Simulation summary

At the r²SCAN level, Ruddlesden-Popper dibarium stannate (I4/mmm) shows a κ_L along a at 300 K (BTE, r2SCAN) of 6.69 W/mK, a lattice thermal conductivity along the b axis at 300 K (BTE, r2SCAN) of 6.69 W/mK, a κ_ph ∥ c (300 K, BTE, r2SCAN) of 4.99 W/mK, a r2SCAN BTE mean free path Λ_50 at 50% thermal conductivity accumulation at 300 K of 43.2 nm, a κ_L (avg., isotopically pure, 300 K, r2SCAN-BTE) of 6.15 W/mK and a proportion of heat-carrying phonon scattering due to four-phonon interactions in an r2SCAN BTE calculation at 300 K of 8.1 %.

According to r²SCAN, c-boron monophosphide has a κ_L along a at 300 K (BTE, r2SCAN) of 470.27 W/mK, a lattice thermal conductivity along the b axis at 300 K (BTE, r2SCAN) of 470.27 W/mK, a κ_ph ∥ c (300 K, BTE, r2SCAN) of 470.27 W/mK, a r2SCAN BTE mean free path Λ_50 at 50% thermal conductivity accumulation at 300 K of 631.1 nm, a κ_L (avg., isotopically pure, 300 K, r2SCAN-BTE) of 523.76 W/mK and a proportion of heat-carrying phonon scattering due to four-phonon interactions in an r2SCAN BTE calculation at 300 K of 2.0 %. When BP (F-43m) is measured, the thermal conductivity is 350 W/(m K) (300 K) and the thermal conductivity is 500 W/(m K) (cubic, 298 K).

According to r²SCAN, GaGeO3 (P-31m) has a κ_L along a at 300 K (BTE, r2SCAN) of 29.96 W/mK, a lattice thermal conductivity along the b axis at 300 K (BTE, r2SCAN) of 29.96 W/mK, a κ_ph ∥ c (300 K, BTE, r2SCAN) of 20.09 W/mK, a r2SCAN BTE mean free path Λ_50 at 50% thermal conductivity accumulation at 300 K of 186.4 nm, a κ_L (avg., isotopically pure, 300 K, r2SCAN-BTE) of 27.20 W/mK and a proportion of heat-carrying phonon scattering due to four-phonon interactions in an r2SCAN BTE calculation at 300 K of 3.3 %.

According to r²SCAN, KDyO2 (R-3m) has a κ_L along a at 300 K (BTE, r2SCAN) of 11.82 W/mK, a lattice thermal conductivity along the b axis at 300 K (BTE, r2SCAN) of 11.82 W/mK, a κ_ph ∥ c (300 K, BTE, r2SCAN) of 4.03 W/mK, a r2SCAN BTE mean free path Λ_50 at 50% thermal conductivity accumulation at 300 K of 33.0 nm, a κ_L (avg., isotopically pure, 300 K, r2SCAN-BTE) of 9.31 W/mK and a proportion of heat-carrying phonon scattering due to four-phonon interactions in an r2SCAN BTE calculation at 300 K of 8.4 %.

At the r²SCAN level, ordered MgGe0.5Si0.5P2 (I-4) shows a κ_L along a at 300 K (BTE, r2SCAN) of 21.47 W/mK, a lattice thermal conductivity along the b axis at 300 K (BTE, r2SCAN) of 21.47 W/mK, a κ_ph ∥ c (300 K, BTE, r2SCAN) of 22.00 W/mK, a r2SCAN BTE mean free path Λ_50 at 50% thermal conductivity accumulation at 300 K of 178.4 nm, a κ_L (avg., isotopically pure, 300 K, r2SCAN-BTE) of 22.55 W/mK and a proportion of heat-carrying phonon scattering due to four-phonon interactions in an r2SCAN BTE calculation at 300 K of 6.1 %.

According to r²SCAN, brownmillerite C2A has a κ_L along a at 300 K (BTE, r2SCAN) of 4.64 W/mK, a lattice thermal conductivity along the b axis at 300 K (BTE, r2SCAN) of 5.50 W/mK, a κ_ph ∥ c (300 K, BTE, r2SCAN) of 6.24 W/mK, a r2SCAN BTE mean free path Λ_50 at 50% thermal conductivity accumulation at 300 K of 31.7 nm, a κ_L (avg., isotopically pure, 300 K, r2SCAN-BTE) of 5.47 W/mK and a proportion of heat-carrying phonon scattering due to four-phonon interactions in an r2SCAN BTE calculation at 300 K of 10.9 %.

At the r²SCAN level, ordered Ba0.25Sr0.75O (Cmmm) shows a κ_L along a at 300 K (BTE, r2SCAN) of 4.23 W/mK, a lattice thermal conductivity along the b axis at 300 K (BTE, r2SCAN) of 3.82 W/mK, a κ_ph ∥ c (300 K, BTE, r2SCAN) of 4.82 W/mK, a r2SCAN BTE mean free path Λ_50 at 50% thermal conductivity accumulation at 300 K of 33.8 nm, a κ_L (avg., isotopically pure, 300 K, r2SCAN-BTE) of 4.30 W/mK and a proportion of heat-carrying phonon scattering due to four-phonon interactions in an r2SCAN BTE calculation at 300 K of 11.0 %.

At the r²SCAN level, TlTaTeO6 (P312) shows a κ_L along a at 300 K (BTE, r2SCAN) of 2.99 W/mK, a lattice thermal conductivity along the b axis at 300 K (BTE, r2SCAN) of 2.99 W/mK, a κ_ph ∥ c (300 K, BTE, r2SCAN) of 0.46 W/mK, a r2SCAN BTE mean free path Λ_50 at 50% thermal conductivity accumulation at 300 K of 8.4 nm, a κ_L (avg., isotopically pure, 300 K, r2SCAN-BTE) of 2.15 W/mK and a proportion of heat-carrying phonon scattering due to four-phonon interactions in an r2SCAN BTE calculation at 300 K of 14.5 %.

At the r²SCAN level, Sr3AsP2 (P-62m) shows a κ_L along a at 300 K (BTE, r2SCAN) of 3.64 W/mK, a lattice thermal conductivity along the b axis at 300 K (BTE, r2SCAN) of 3.64 W/mK, a κ_ph ∥ c (300 K, BTE, r2SCAN) of 3.79 W/mK, a r2SCAN BTE mean free path Λ_50 at 50% thermal conductivity accumulation at 300 K of 35.6 nm, a κ_L (avg., isotopically pure, 300 K, r2SCAN-BTE) of 3.70 W/mK and a proportion of heat-carrying phonon scattering due to four-phonon interactions in an r2SCAN BTE calculation at 300 K of 6.1 %.

According to r²SCAN, cobalt diphosphide (P2_1/c) has a κ_L along a at 300 K (BTE, r2SCAN) of 53.69 W/mK, a lattice thermal conductivity along the b axis at 300 K (BTE, r2SCAN) of 64.72 W/mK, a κ_ph ∥ c (300 K, BTE, r2SCAN) of 59.50 W/mK, a r2SCAN BTE mean free path Λ_50 at 50% thermal conductivity accumulation at 300 K of 78.3 nm, a κ_L (avg., isotopically pure, 300 K, r2SCAN-BTE) of 57.25 W/mK and a proportion of heat-carrying phonon scattering due to four-phonon interactions in an r2SCAN BTE calculation at 300 K of 3.9 %.

At the r²SCAN level, CdZn2O3 (Imm2) shows a κ_L along a at 300 K (BTE, r2SCAN) of 19.37 W/mK, a lattice thermal conductivity along the b axis at 300 K (BTE, r2SCAN) of 12.93 W/mK, a κ_ph ∥ c (300 K, BTE, r2SCAN) of 13.64 W/mK, a r2SCAN BTE mean free path Λ_50 at 50% thermal conductivity accumulation at 300 K of 59.1 nm, a κ_L (avg., isotopically pure, 300 K, r2SCAN-BTE) of 16.11 W/mK and a proportion of heat-carrying phonon scattering due to four-phonon interactions in an r2SCAN BTE calculation at 300 K of 12.8 %.

According to r²SCAN, Mg2Ge3O8 (C2/m) has a κ_L along a at 300 K (BTE, r2SCAN) of 14.44 W/mK, a lattice thermal conductivity along the b axis at 300 K (BTE, r2SCAN) of 18.55 W/mK, a κ_ph ∥ c (300 K, BTE, r2SCAN) of 24.52 W/mK, a r2SCAN BTE mean free path Λ_50 at 50% thermal conductivity accumulation at 300 K of 82.9 nm, a κ_L (avg., isotopically pure, 300 K, r2SCAN-BTE) of 19.56 W/mK and a proportion of heat-carrying phonon scattering due to four-phonon interactions in an r2SCAN BTE calculation at 300 K of 2.6 %.

According to r²SCAN, HfSiO4 (I41/amd) has a κ_L along a at 300 K (BTE, r2SCAN) of 19.33 W/mK, a lattice thermal conductivity along the b axis at 300 K (BTE, r2SCAN) of 19.33 W/mK, a κ_ph ∥ c (300 K, BTE, r2SCAN) of 22.20 W/mK, a r2SCAN BTE mean free path Λ_50 at 50% thermal conductivity accumulation at 300 K of 88.6 nm, a κ_L (avg., isotopically pure, 300 K, r2SCAN-BTE) of 20.42 W/mK and a proportion of heat-carrying phonon scattering due to four-phonon interactions in an r2SCAN BTE calculation at 300 K of 3.0 %. Measurements on it find a thermal conductivity of 13.3 W/(m K) (polycrystal, 97.6% dense, 303 K, laser flash and hot disk).

At the r²SCAN level, CaMg2Bi2 (P-3m1) shows a κ_L along a at 300 K (BTE, r2SCAN) of 4.65 W/mK, a lattice thermal conductivity along the b axis at 300 K (BTE, r2SCAN) of 4.65 W/mK, a κ_ph ∥ c (300 K, BTE, r2SCAN) of 4.87 W/mK, a r2SCAN BTE mean free path Λ_50 at 50% thermal conductivity accumulation at 300 K of 64.7 nm, a κ_L (avg., isotopically pure, 300 K, r2SCAN-BTE) of 4.76 W/mK and a proportion of heat-carrying phonon scattering due to four-phonon interactions in an r2SCAN BTE calculation at 300 K of 12.1 %. As measured, it has a thermal conductivity of 2.91 W/(m K) (polycrystal, 295 K, less the electrons' part, measured total less Wiedemann-Franz electronic part).

According to r²SCAN+D4, tetradymite-type Bi2Te2Se (R-3m) has a κ_L along a at 300 K (BTE, r2SCAN) of 2.39 W/mK, a lattice thermal conductivity along the b axis at 300 K (BTE, r2SCAN) of 2.39 W/mK, a κ_ph ∥ c (300 K, BTE, r2SCAN) of 0.65 W/mK, a proportion of heat-carrying phonon scattering due to four-phonon interactions in an r2SCAN BTE calculation at 300 K of 8.0 %, a r2SCAN BTE mean free path Λ_50 at 50% thermal conductivity accumulation at 300 K of 44.7 nm and a κ_L (avg., isotopically pure, 300 K, r2SCAN-BTE) of 1.82 W/mK. Measurements on it find a thermal conductivity of 1.35 W/(m K) (in the basal plane, 300 K, less the electrons' part, lattice part) and a thermal conductivity of 1.56 W/(m K).

At the r²SCAN+rVV10 level, γ-In2Se3 (P61) shows a κ_L along a at 300 K (BTE, r2SCAN) of 1.28 W/mK, a lattice thermal conductivity along the b axis at 300 K (BTE, r2SCAN) of 1.28 W/mK, a κ_ph ∥ c (300 K, BTE, r2SCAN) of 1.26 W/mK, a r2SCAN BTE mean free path Λ_50 at 50% thermal conductivity accumulation at 300 K of 65.7 nm, a κ_L (avg., isotopically pure, 300 K, r2SCAN-BTE) of 1.29 W/mK and a proportion of heat-carrying phonon scattering due to four-phonon interactions in an r2SCAN BTE calculation at 300 K of 8.6 %. When In2Se3 (α) is measured, the thermal conductivity is 1.05 W/(m K) (300 K). When In2Se3 (β, R-3m) is measured, the thermal conductivity is 60 W/(m K) (in the basal plane, 35 nm thick layer, micro-Raman with FEA).

According to r²SCAN, hexagonal lanthanum oxysulphide (P-3m1) has a κ_L along a at 300 K (BTE, r2SCAN) of 11.72 W/mK, a lattice thermal conductivity along the b axis at 300 K (BTE, r2SCAN) of 11.72 W/mK, a κ_ph ∥ c (300 K, BTE, r2SCAN) of 8.64 W/mK, a r2SCAN BTE mean free path Λ_50 at 50% thermal conductivity accumulation at 300 K of 74.2 nm, a κ_L (avg., isotopically pure, 300 K, r2SCAN-BTE) of 10.71 W/mK and a proportion of heat-carrying phonon scattering due to four-phonon interactions in an r2SCAN BTE calculation at 300 K of 4.0 %. In the lab, La2O2S (P-3m1) shows a thermal conductivity of 0.05 W/(cm K) (hexagonal, single crystal).

At the r²SCAN level, zirconium(IV) silicate (I4_1/amd) shows a κ_L along a at 300 K (BTE, r2SCAN) of 20.19 W/mK, a lattice thermal conductivity along the b axis at 300 K (BTE, r2SCAN) of 20.19 W/mK, a κ_ph ∥ c (300 K, BTE, r2SCAN) of 24.08 W/mK, a r2SCAN BTE mean free path Λ_50 at 50% thermal conductivity accumulation at 300 K of 54.2 nm, a κ_L (avg., isotopically pure, 300 K, r2SCAN-BTE) of 21.90 W/mK and a proportion of heat-carrying phonon scattering due to four-phonon interactions in an r2SCAN BTE calculation at 300 K of 3.8 %. Experimentally, it has a thermal conductivity of 0.0401 W/(cm K) (zircon, single crystal, in the basal plane, 318.7 K, natural crystal with some impurity) and a thermal conductivity of 4.8 W/(m K) (zircon, along c, 298 K).

According to r²SCAN, MgBe2S3 (Cc) has a κ_L along a at 300 K (BTE, r2SCAN) of 22.31 W/mK, a lattice thermal conductivity along the b axis at 300 K (BTE, r2SCAN) of 22.01 W/mK, a κ_ph ∥ c (300 K, BTE, r2SCAN) of 22.19 W/mK, a r2SCAN BTE mean free path Λ_50 at 50% thermal conductivity accumulation at 300 K of 119.6 nm, a κ_L (avg., isotopically pure, 300 K, r2SCAN-BTE) of 22.65 W/mK and a proportion of heat-carrying phonon scattering due to four-phonon interactions in an r2SCAN BTE calculation at 300 K of 4.5 %.

At the r²SCAN level, RbCuHfSe3 (P21/m) shows a κ_L along a at 300 K (BTE, r2SCAN) of 0.77 W/mK, a lattice thermal conductivity along the b axis at 300 K (BTE, r2SCAN) of 2.25 W/mK, a κ_ph ∥ c (300 K, BTE, r2SCAN) of 0.85 W/mK, a r2SCAN BTE mean free path Λ_50 at 50% thermal conductivity accumulation at 300 K of 18.7 nm, a κ_L (avg., isotopically pure, 300 K, r2SCAN-BTE) of 1.40 W/mK and a proportion of heat-carrying phonon scattering due to four-phonon interactions in an r2SCAN BTE calculation at 300 K of 12.1 %.

At the r²SCAN+rVV10 level, BaMg5Bi4 (P-3m1) shows a κ_L along a at 300 K (BTE, r2SCAN) of 1.15 W/mK, a lattice thermal conductivity along the b axis at 300 K (BTE, r2SCAN) of 1.15 W/mK, a κ_ph ∥ c (300 K, BTE, r2SCAN) of 1.23 W/mK, a r2SCAN BTE mean free path Λ_50 at 50% thermal conductivity accumulation at 300 K of 8.6 nm, a κ_L (avg., isotopically pure, 300 K, r2SCAN-BTE) of 1.19 W/mK and a proportion of heat-carrying phonon scattering due to four-phonon interactions in an r2SCAN BTE calculation at 300 K of 14.0 %.

According to r²SCAN+rVV10, BeAl2SiN4 (I-42m) has a κ_L along a at 300 K (BTE, r2SCAN) of 109.30 W/mK, a lattice thermal conductivity along the b axis at 300 K (BTE, r2SCAN) of 109.30 W/mK, a κ_ph ∥ c (300 K, BTE, r2SCAN) of 128.43 W/mK, a r2SCAN BTE mean free path Λ_50 at 50% thermal conductivity accumulation at 300 K of 134.7 nm, a κ_L (avg., isotopically pure, 300 K, r2SCAN-BTE) of 116.92 W/mK and a proportion of heat-carrying phonon scattering due to four-phonon interactions in an r2SCAN BTE calculation at 300 K of 2.4 %.

At the r²SCAN level, Mg3In2Se6 (R3) shows a κ_L along a at 300 K (BTE, r2SCAN) of 3.61 W/mK, a lattice thermal conductivity along the b axis at 300 K (BTE, r2SCAN) of 3.61 W/mK, a κ_ph ∥ c (300 K, BTE, r2SCAN) of 4.20 W/mK, a r2SCAN BTE mean free path Λ_50 at 50% thermal conductivity accumulation at 300 K of 89.3 nm, a κ_L (avg., isotopically pure, 300 K, r2SCAN-BTE) of 3.86 W/mK and a proportion of heat-carrying phonon scattering due to four-phonon interactions in an r2SCAN BTE calculation at 300 K of 9.8 %.

At the r²SCAN level, zirconium orthogermanate (I4_1/a) shows a κ_L along a at 300 K (BTE, r2SCAN) of 15.15 W/mK, a lattice thermal conductivity along the b axis at 300 K (BTE, r2SCAN) of 15.15 W/mK, a κ_ph ∥ c (300 K, BTE, r2SCAN) of 9.52 W/mK, a r2SCAN BTE mean free path Λ_50 at 50% thermal conductivity accumulation at 300 K of 33.7 nm, a κ_L (avg., isotopically pure, 300 K, r2SCAN-BTE) of 13.57 W/mK and a proportion of heat-carrying phonon scattering due to four-phonon interactions in an r2SCAN BTE calculation at 300 K of 1.9 %.